Calculated properties

DFT (PBEsol) gives the La-Mg compound La2Mg17 (R-3m, #166) a density of states N(E) averaged over approximately EF ± 0.4 eV of 0.466 states/eV per atom.
HSE06@PBE predicts that β-Ge3N4 (0001) (P63/m, #176) (6.2 Å thick layer) has an IP of 7.04 eV.
DFT (PBE) predicts that the Fe-Pd compound FePd (R-3m, #166) has a lattice parameter a of 2.715 Å, a unit-cell parameter c of 13.06 Å, a calculated density of 9.696 g cm⁻³, a ⟨dNN⟩ of 2.682 Å and a min. internuclear distance of 2.682 Å.
DFT (PBE) gives In2AlPAs2 (010) (Cm, #8) (4.2 Å thick layer) a CBM depth below vacuum of 3.56 eV.
PET-OMat-S (machine-learned potential) gives the neutral C vacancy in wurtzite GeC (48-atom supercell, Ge-rich conditions) a formation energy E_f of 2.74 eV.
DFT (PBE) predicts that rock-salt CsCl (001) (3.5 Å thick layer) has a computed smallest direct gap of 4.365 eV. When bulk CsCl (CsCl type, Pm-3m) is measured, the band gap is 8.3 eV (mostly low-temperature values).
PBE+D3 gives the cadmium indium aluminum oxide CdInAlO4 (R3m, #160) (remark: doubtful: it includes the strain energy of another functional's geometry) a formation energy per atom of -1.92 eV per atom.
PET-OMAD-S (machine-learned potential) predicts that a neutral Te vacancy in Cd3Se2Te (Cmc21) (36-atom cell, from the pure elements) has a formation energy E_f of 2.50 eV.
DFT-LDA predicts that the (101) facet of Zr-Ga compound Zr2Ga (I4/mcm, #140) (10.5 Å thick layer) has an electron work function of 3.89 eV.
DFT-LDA predicts that the gallium aluminum nitride GaAl5N6 (Cm, #8) has a computed largest gap near EF of 4.048 eV and a computed electronic gap between occupied and empty levels of 4.048 eV.
PBE+D3(BJ) predicts that a neutral native Sn interstitial in tin zinc selenide SnZnSe2 (R3m, #160) (relative to the pure elements, supercell of 28 atoms) has a formation energy E_f of 0.50 eV.
PW91 predicts that C40 TaSi2 (0001) (8.7 Å thick layer) has a density of states N(E) averaged over approximately EF ± 0.2 eV of 0.731 states/eV per atom.
r2SCAN+rVV10 gives GeBiSbTe4 (R3m) a formation energy per atom of -0.14 eV per atom.
WC predicts that the (110) surface of LiSi2N3 (Cmc21) (4.6 Å film) has a computed band gap Eg of 3.30 eV. When bulk LiSi2N3 (Cmc21) is measured, the band gap is 6.4 eV (powder).
DFT (PBE) gives Co2Cu (P2/m) a net magnetization of 1.10 μ_B/atom.
rev-vdW-DF2 gives a freestanding sheet of CrOBr (Pmmn, #59) (2-layer stack) a net magnetization of 1.00 μ_B/atom.
PBE+D3(BJ) predicts that a freestanding sheet of indium antimonide InSb (P4/nmm, #129) (4-layer stack) has an electron work function of 4.64 eV. Measurements on InSb (zinc blende, F-43m) find a work function of 4.77 eV.
PBE0 gives ordered Sn0.25Si0.75C (P-43m, #215) a computed largest gap near EF of 3.211 eV and a computed electronic gap between occupied and empty levels of 3.211 eV.
DFT (PBE) predicts that a Sn substitutional on Al (next to 4 Pt) in Pt-Cu-Al compound Pt3CuAl8 (Cmmm, #65) (1/16 substitution) has a density of states N(E) averaged over approximately EF ± 0.4 eV of 0.369 states/eV per atom.
HSE06@PBE gives a freestanding sheet of ZnI2O6 (P3, #143) (1L) a computed band gap Eg of 4.91 eV. Experiment gives bulk ZnI2O6 (P21) a band gap of 3.9 eV (powder, optical absorption edge).
PET-OMat-S (machine-learned potential) gives ordered In0.75Al0.125Ga0.125N (Cm, #8) a mean atomic volume of 12.1 Å³ per atom.
PET-OMat-S (machine-learned potential) gives the neutral Si vacancy (next to 2 Ge and 2 Si) in ordered Si0.5Ge0.5 (Cm, #8) (36-atom supercell, Si-rich conditions) a formation energy E_f of 2.97 eV.
r2SCAN meta-GGA predicts that the (100) facet of cobalt silicide Co2Si (Pnma, #62) (7.2 Å thick layer) (remark: doubtful) has an electron work function of 4.37 eV.
r2SCAN+D4 gives a neutral Cd-on-Zn antisite (site 3 of 4) in Cd2Zn2S3Se (P3m1) (48-atom cell, from the pure elements) a formation energy E_f of 0.16 eV.